Calculated properties

Calculations on the (11-20) facet of hexagonal SiC (P-6m2, #187) (10.8 Å slab) with SCAN (remark: doubtful: it includes the strain energy of another functional's geometry) yield a surface energy σ of 2.04 J/m². In experiments on SiC (phase not stated), the mean surface energy is 2.8 J/m² (ceramic). Calculations on a neutral selenium-on-sulfur antisite defect (SeS) (site 2 of 3) in trigonal MoTiS3Se (P3m1, #156) (24-atom host supercell) with r²SCAN+D3(BJ) yield an average outward movement of the atoms coordinating the defect site of 0.029 Å and a maximum host-atom displacement of 0.041 Å. With GGA-PBE, we obtain for orthorhombic intermetallic AuIn4 (Ccce, #68) an electronic density of states near the Fermi level (within about 0.2 eV) of 0.378 states/eV per atom. Calculations on triclinic Si6Ge3CSn2 (P1, #1) with GGA-PBEsol yield an average volume per atom of 20.5 Å³ per atom. With MACE-MPA-0 (machine-learned potential), we obtain for the (10-10) facet of hcp Hf (P6_3/mmc, #194) (11.0 Å slab) a surface energy σ of 1.83 J/m². With GGA-PBE, we obtain for a neutral vacancy on the aluminum sublattice (VAl) (next to 11 Al and 1 Ni) in triclinic intermetallic NiAl7 (P-1, #2) (32-atom host supercell) an electronic density of states near the Fermi level (within about 0.4 eV) of 0.429 states/eV per atom. With r²SCAN, we obtain for a nanosheet of NbHfSeSTe2 a vacuum work function of 4.81 eV. Calculations on Tl substituting for Si (site 2 of 2) in NiSi3P4 (Fmm2) (under +0.75% of biaxial strain in the (110) plane, 1 in 12) with GGA-PBEsol yield a lattice constant a of 7.369 Å, a b of 7.356 Å, a lattice parameter c of 10.43 Å, an average of the 4 shortest interatomic distances from the doping site of 2.516 Å and a lattice volume change on a per-atom basis of 1.412 %. Calculations on orthorhombic intermetallic PtSn4 (Ccce, #68) with GGA-PBEsol yield an average volume per atom of 23.5 Å³ per atom. Measurements on it find a volume of 23.39 Å³/atom (diffraction). With AM05, we obtain for silicon replacing nitrogen (Si_N) (site 3 of 8) in monoclinic Ga3V3N8 (gallium vanadium nitride) (Pm, #6) (1 out of 16) (remark: doubtful: it includes the strain energy of another functional's geometry) a substitution energy E_sub of 1.58 eV. Calculations on the (0001) facet of alpha-Rh2O3 (9.4 Å slab) with MACE-MPA-0 (machine-learned potential) yield a surface energy σ of 0.80 J/m². Calculations on In2AlGaTe4 (P3m1) with rSCAN (remark: doubtful: it includes the strain energy of another functional's geometry) yield a formation energy referenced to the P-6m2 phases of InGaTe2 and InAlTe2 of -2.924 meV atom⁻¹. Calculations on a neutral Te-on-Cd antisite in MgCd2STe2 (I-4m2) (30-atom cell) with PBE+D3 yield a total spin moment per cell of 1.987 Bohr magnetons and a largest local spin magnetic moment μ_spin of 0.476 Bohr magnetons. With PET-OMat-S+D3(BJ) (machine-learned potential), we obtain for bismuth replacing selenium (BiSe) (site 1 of 3) in trigonal In4Se3S (P3m1, #156) (1 out of 12) a substitution energy E_sub of 1.97 eV. Calculations on trigonal ZnPbSSe (P3m1, #156) with HSE yield a calculated largest gap near EF of 0.725 eV and a calculated ε(lowest unoccupied) − ε(highest occupied) of 0.725 eV. With MACE-MPA-0 (machine-learned potential), we obtain for trigonal Al2PSb (P3m1, #156) an incompressibility of 71 GPa. With PBE+D3(BJ), we obtain for the (10-10) facet of wurtzite MgTe (7.9 Å slab) an ionization potential of 5.80 eV. With HSE06@PBE, we obtain for the (110) facet of rock-salt MgS (Fm-3m, #225) (20.1 Å slab) a calculated minimum vertical band gap of 2.809 eV. With GGA-PBEsol, we obtain for the (001) facet of tetragonal PbI2 (lead iodide) (P4_2/mnm, #136) (4.7 Å slab) a calculated Eg of 2.54 eV. Experimentally, bulk PbI2 (hexagonal, P-3m1) has a band gap of 2.3 eV (300 K, direct). Calculations on TaTi2NbO8 (Pmmm) with HSE yield a largest local spin magnetic moment μ_spin of 0.624 Bohr magnetons. With GGA-PBEsol, we obtain for orthorhombic Ti3CN2 (Cmmm, #65) (remark: without LO-TO splitting) an ω_max(Γ) of 650 cm^-1. With MACE-MPA-0 (machine-learned potential), we obtain for PtNi6 (C2/m) an incompressibility of 217 GPa. With GGA-PBE, we obtain for tungsten replacing tantalum (WTa) in hexagonal TaN (tantalum nitride) (P-6m2, #187) (-2.4% biaxial strain in the (0001) plane, 1/18 doping) (remark: doubtful: it includes the strain energy of another functional's geometry) a substitution energy E_sub of 1.62 eV. With GGA-PBEsol, we obtain for a neutral vacancy on the aluminum sublattice (VAl) (next to 4 As) in trigonal AlInSbAs (P3m1, #156) (36-atom supercell, referenced to the pure elements) (remark: doubtful) an E_form of 3.15 eV. With r²SCAN, we obtain for a neutral C-on-Si antisite (site 2 of 2) in SnSi5C6 (P31m) (36-atom cell, from the pure elements) an E_form of 3.58 eV. Calculations on hexagonal Rb3Cr2Cl9 (rubidium chromium chloride) (P6_3/mmc, #194) with LDA yield a largest local spin magnetic moment μ_spin of 3.046 Bohr magnetons. With r²SCAN, we obtain for a neutral vacancy on the phosphorus sublattice (VP) in orthorhombic WP (32-atom cell, P-rich growth conditions) (remark: doubtful: it includes the strain energy of another functional's geometry) an E_form of 3.28 eV. With AM05, we obtain for cubic intermetallic MgAl (Fd-3m, #227) a calculated Eg of 0.00 eV. When MgAl (phase not stated) is measured, the band gap is 0 eV (metallic, no gap). Calculations on a nanosheet of stibnite Sb2S3 (3-layer) with PBE+D3(BJ) yield an EA of 4.15 eV. Calculations on the (11-20) facet of trigonal Si2GeSn (P3m1, #156) (4.1-Å-thick slab passivated with hydrogen) with r²SCAN yield an ionization potential of 5.63 eV. With r²SCAN, we obtain for Zn substituting for Cd in CaCd2P2 (P-3m1) (1 in 12) a calculated largest gap near EF of 1.380 eV and a calculated ε(lowest unoccupied) − ε(highest occupied) of 1.380 eV. Experiment gives undoped CaCd2P2 (P-3m1) a band gap of 1.58 eV (powder, photoluminescence). Calculations on a nanosheet of orthorhombic Sb2Se3 (Pnma, #62) (2-layer) with RPBE+D3 yield an EA of 3.85 eV. Measurements on Sb2Se3 (Pnma) find an electron affinity of 4.15 eV.